- Ta$_{5}$PtB$_{4}$ (tantalum platinum boride) (space group #59): GGA-PBE atomic volume 12 Å³ per atom
- Fe2BrF5 (space group Cmmm): r²SCAN+rVV10 atomic volume 18 Å³ per atom
- Lu$_{4}$O$_{5}$S (space group #12): r2SCAN meta-GGA atomic volume 14 Å³ per atom
- Ti-Co-Os compound Ti$_{8}$CoOs$_{3}$ (space group #123): r2SCAN meta-GGA atomic volume 15 Å³ per atom
- SrCaMgP$_{2}$ (strontium calcium magnesium phosphide) (space group #156): r²SCANh atomic volume 26 Å³ per atom
- Zn$_{3}$Ni$_{3}$Co$_{2}$Se$_{8}$ (zinc nickel cobalt selenide) (space group #81): r2SCAN meta-GGA atomic volume 21 Å³ per atom
- PbSbO$_{2}$Cl (space group #63): r²SCAN+U atomic volume 19 Å³ per atom [measured: volume = 18.69 Å³/atom (diffraction)]
- CaS2O6 (space group R-3): r2SCAN meta-GGA atomic volume 17 Å³ per atom